First-principles data

## Cd4SnSiO8 (space group I-4, no. 82)
r2SCAN+D3(BJ)-ATM results
volume: 14.5 Å³ per atom

## Au4Ag2ZnCd (space group I4/mmm), +3% uniaxial strain along [110]
PET-MAD-S 1.6 (machine-learned potential) results
volume: 17.6 Å³ per atom

## ZnAgCu (space group I4mm, no. 107)
r2SCAN+SOC results
volume: 14.1 Å³ per atom

## Zr2PbAsTe2 (space group P-4m2)
r2SCAN+D3(BJ) results
volume: 23.7 Å³ per atom

## PbGaAlO4 (space group P4/nbm)
GGA-PBEsol results
volume: 14.5 Å³ per atom

## Y2AlSi2 (space group C2/m, no. 12)
LDA results
volume: 19.3 Å³ per atom
experiment: Y2AlSi2 (Immm): volume = 20.17 Å³/atom (diffraction)

## Pd3Cu (space group P63/mmc)
r²SCAN results
volume: 14.2 Å³ per atom

## Ti2In2N (space group R-3m, no. 166)
r²SCAN results
volume: 16.5 Å³ per atom